Calculated properties

compound & space group & system & theory & calculated band gap [eV] & experimental value \\
\hline
D019 Ti3Ga & P63/mmc & - & DFT-PBEsol & 0.00 & - \\
Ba₄Cd₂Sb₃P & Cm, no. 8 & - & DFT (LDA) & 0.42 & - \\
lithium thioindate (LiInS₂) & P4̄m2, no. 115 & - & DFT-PBEsol & 1.84 & LiInS2 (Pna21): band gap = 3.56 eV (295 K, optical transmittance) \\
Hf₂TiS₅Se & Cm, no. 8 & +1.5% uniaxial strain along [100] & DFT-r2SCAN & 0.69 & - \\
La₄Sc₂O₉ & P3m1, no. 156 & - & DFT-PBEsol & 3.05 & - \\
Ga₄BAs₅ & I4̄m2, no. 119 & +2% uniaxial strain along [100] & revPBE0 & 1.71 & - \\
Sc2InAlN4 & C2/m & - & r2SCANh & 2.73 & - \\
WAlO4 & Cmmm & -2% biaxial strain in the (001) plane & DFT (LDA) & 0.00 & - \\